Calculations on cubic La₄Se₃S (Pm3̄m) with r²SCAN+rVV10 yield a shear modulus G of 37 GPa and a tensile modulus of 95 GPa.
Calculations on tetragonal CaPr₂YZn₂ (P4/mmm) with DFT (r2SCAN) yield a shear modulus G of 20 GPa and a tensile modulus of 51 GPa.
Calculations on tetragonal Be₃SiAs₂Te₂ (P4̄m2) with DFT (r2SCAN) yield a shear modulus G of 52 GPa and a tensile modulus of 126 GPa.
Calculations on cubic MgPtBi (F4̄3m) with DFT (r2SCAN) yield a shear modulus G of 31.8 GPa and a tensile modulus of 85.5 GPa.
Calculations on CuPtO2 (Pmmm) with r²SCAN+U yield a shear modulus G of 29 GPa and a tensile modulus of 83 GPa.
With DFT (r2SCAN), we obtain for tetragonal PdCu₂Te (I4/mmm) a shear modulus G of 18 GPa and a tensile modulus of 44 GPa.
With r²SCAN+rVV10, we obtain for cubic CuTe₃ (Im3̄m) a shear modulus G of 28 GPa and a tensile modulus of 74 GPa.
With r²SCAN+rVV10, we obtain for tetragonal MgHg₂CdS₄ (I4̄2m) a shear modulus G of 15 GPa and a tensile modulus of 42 GPa.
With r²SCAN+U, we obtain for cubic ErZr₃Ru₄ (Im3̄m) a shear modulus G of 92 GPa and a tensile modulus of 234 GPa.
With DFT (r2SCAN), we obtain for tetragonal ZnSnTeO₆ (P4₂nm) a shear modulus G of 89 GPa and a tensile modulus of 230 GPa.
Calculations on orthorhombic Ta₂Ge (Pnma) with DFT (r2SCAN) yield a shear modulus G of 108 GPa and a tensile modulus of 277 GPa.
With DFT (r2SCAN), we obtain for hexagonal Ta₂Mn₃Si (P6₃/mmc) a shear modulus G of 133 GPa and a tensile modulus of 327 GPa.
With DFT (r2SCAN), we obtain for Mn2Pd5Sn (Pbam) a shear modulus G of 57 GPa and a tensile modulus of 151 GPa.
Calculations on orthorhombic K₂AsP (P2₁2₁2₁) with r²SCAN+rVV10 yield a shear modulus G of 12 GPa and a tensile modulus of 29 GPa.
With DFT (r2SCAN), we obtain for tetragonal Mo₅Ru₃Al₂ (P4/mmm) a shear modulus G of 122 GPa and a tensile modulus of 314 GPa.
With DFT (r2SCAN), we obtain for orthorhombic Li₂SiS₃ (Cmc2₁) a shear modulus G of 19 GPa and a tensile modulus of 49 GPa.
Calculations on rhombohedral HfSn₃S₆ (R3m) with r²SCAN+rVV10 yield a shear modulus G of 12 GPa and a tensile modulus of 32 GPa.
With DFT (r2SCAN), we obtain for tetragonal ZrMnCo₄ZnSn (P4/mmm) a shear modulus G of 80 GPa and a tensile modulus of 199 GPa.
With DFT (PBEsol), we obtain for Ta3V2WC (Fd-3m) a shear modulus G of 116 GPa and a tensile modulus of 301 GPa.
Calculations on monoclinic Hg₂CdS₃ (C2) with DFT (r2SCAN) yield a shear modulus G of 14 GPa and a tensile modulus of 35 GPa.
With r²SCAN+rVV10, we obtain for tetragonal CsSbAs (I4̄) a shear modulus G of 4 GPa and a tensile modulus of 11 GPa.
Calculations on orthorhombic Cu₂ZnSnSe₂S₂ (Fmm2) with DFT (r2SCAN) yield a shear modulus G of 29 GPa and a tensile modulus of 77 GPa.
Calculations on orthorhombic W₄Al₃B₄ (Immm) with r²SCAN+rVV10 yield a shear modulus G of 134 GPa and a tensile modulus of 340 GPa.
With r²SCAN+rVV10, we obtain for trigonal K₂SnSbCl (P3m1) a shear modulus G of 15 GPa and a tensile modulus of 37 GPa.
With DFT (r2SCAN), we obtain for rhombohedral Co₃AlO₆ (R3̄) a shear modulus G of 164 GPa and a tensile modulus of 411 GPa.
Calculations on monoclinic MnPdO₄ (P2₁/c) with r²SCAN+U yield a shear modulus G of 76 GPa and a tensile modulus of 192 GPa.
Calculations on rhombohedral BP (R3m) with r²SCAN+rVV10 yield a shear modulus G of 174 GPa and a tensile modulus of 391 GPa. As measured, BP (F-43m) has a shear modulus of 157 GPa (polycrystal, derived from nanoindentation modulus and X-ray bulk modulus) and a Young's modulus of 324 GPa.
Calculations on monoclinic Mg₅Al₇O₁₆ (P2/m) with DFT (r2SCAN) yield a shear modulus G of 88 GPa and a tensile modulus of 228 GPa.
With r²SCAN+rVV10, we obtain for cubic Nd₂CdTe₄ (Fd3̄m) a shear modulus G of 12 GPa and a tensile modulus of 34 GPa.
Calculations on AgCu2Cd2V3O12 (I41/a) with DFT (r2SCAN) yield a shear modulus G of 29 GPa and a tensile modulus of 78 GPa.
Calculations on Pb2WO5 (C2/m) with r²SCAN+U yield a shear modulus G of 16 GPa and a tensile modulus of 41 GPa.
Calculations on rhombohedral Sn₃As₄ (R3̄m) with DFT (PBEsol) yield a shear modulus G of 33 GPa and a tensile modulus of 84 GPa.